DFT results

BaSbO2Cl (space group Cmcm)
functional: DD-r2SCANH with spin-orbit coupling
calculated bandgap: 5.03 eV

LaBi3O4Cl4 (space group Amm2)
functional: hybrid DFT (HSE06)
calculated bandgap: 3.63 eV

P2S (space group P3121)
functional: hybrid DFT (HSE06)
calculated bandgap: 1.68 eV

P2O5 (space group Fdd2)
functional: TASK
calculated bandgap: 7.75 eV
experiment: P2O5 (amorphous): optical gap 8.6 eV (UV absorption edge)

NaAlSnS4 (space group I-4)
functional: hybrid DFT (HSE06)
calculated bandgap: 3.91 eV

RaPdO2 (radium palladium oxide) (space group Cmcm)
functional: hybrid DFT (HSE06)
calculated bandgap: 3.37 eV

strontium aluminate (space group P63)
functional: DFT (r2SCAN)
calculated bandgap: 4.80 eV
experiment: SrAl2O4 (P21): optical gap 6.5 eV (onset of fundamental absorption in VUV spectra)

LiRaBr3 (lithium radium bromide) (space group R-3c)
functional: hybrid DFT (HSE06)
calculated bandgap: 4.96 eV

In2O2(CO3) (space group Pnma)
functional: hybrid DFT (HSE06)
calculated bandgap: 3.69 eV

Ba2LaNbO6 (space group P21/c)
functional: DFT (r2SCAN)
calculated bandgap: 3.61 eV

LiBaZn3As3 (lithium barium zinc arsenide) (space group R3m)
functional: hybrid DFT (HSE06)
calculated bandgap: 1.01 eV

Li2TiTeO6 (space group R3)
functional: DD-r2SCANH with spin-orbit coupling
calculated bandgap: 4.85 eV
experiment: Li2TiTeO6 (Pnn2): band gap 3.67 eV

BaPbAl4O8 (barium lead aluminum oxide) (space group Imm2)
functional: hybrid DFT (HSE06)
calculated bandgap: 5.65 eV

MgBe(CN2)2 (space group C222)
functional: hybrid DFT (HSE06)
calculated bandgap: 5.03 eV

BiCdO2Br (space group Cmcm)
functional: hybrid DFT (HSE06)
calculated bandgap: 2.94 eV
experiment: BiCdO2Br (alloy, I4/mmm): band gap 2.76 eV (nanostructure, diffuse reflectance)

Li3BiZn2O6 (lithium bismuth zinc oxide) (space group C2/m)
functional: hybrid DFT (HSE06)
calculated bandgap: 3.28 eV